Simulation summary

With r2SCAN, we obtain for MnFeB2 (P21/m) a net magnetic moment μ of 1.0 μB per atom. When MnFeB2 (alloy, Pnma) is measured, the saturation moment per atom is 0.6816 μB (magnetometry).
Calculations on monoclinic radium rhenium fluoride (Ra2ReF8) (C2/m) with r2SCAN yield a net magnetic moment μ of 0.3 μB per atom.
Calculations on MnSnMoO6 (P42nm) with r²SCAN+U yield a net magnetic moment μ of 0.6 μB per atom.
Calculations on Co14NiGe (Amm2) with r2SCAN yield a net magnetic moment μ of 1.6 μB per atom.
Calculations on orthorhombic CoNi2Pd3 intermetallic (Pmmn) with r2SCAN yield a net magnetic moment μ of 0.8 μB per atom.
Calculations on trigonal CoRh2 intermetallic (P-3m1) with r2SCAN yield a net magnetic moment μ of 0.0 μB per atom.
With r2SCAN, we obtain for tetragonal TiNi12Al3 intermetallic (P4/mmm) a net magnetic moment μ of 0.2 μB per atom.
With r²SCAN+rVV10, we obtain for Rb5GdO4 (Pmmn) a net magnetic moment μ of 0.7 μB per atom.
With r2SCAN, we obtain for tetragonal Y12ZrIn3 intermetallic (P4/mmm) a net magnetic moment μ of 0.2 μB per atom.
With r2SCAN, we obtain for CrMn2Ir (P4/mmm) a net magnetic moment μ of 1.1 μB per atom.
With r²SCAN+rVV10, we obtain for Cs2BaNp2S7 (I4/mmm) a net magnetic moment μ of 0.0 μB per atom.
With r2SCAN, we obtain for monoclinic Fe2La2Si2C (C2/m) a net magnetic moment μ of 0.0 μB per atom.
Calculations on Tl3Fe2I8 (P1) with r²SCAN+U+rVV10 yield a net magnetic moment μ of 0.0 μB per atom.
Calculations on AgCuSbS4 (Imma) with r2SCAN yield a net magnetic moment μ of 0.0 μB per atom.
With r²SCAN+U, we obtain for cubic francium silver plutonium bromide (Fr2AgPuBr6) (Fm-3m) a net magnetic moment μ of 0.5 μB per atom.
Calculations on tetragonal Fe2CoRh intermetallic (P4/mmm) with r2SCAN yield a net magnetic moment μ of 2.3 μB per atom.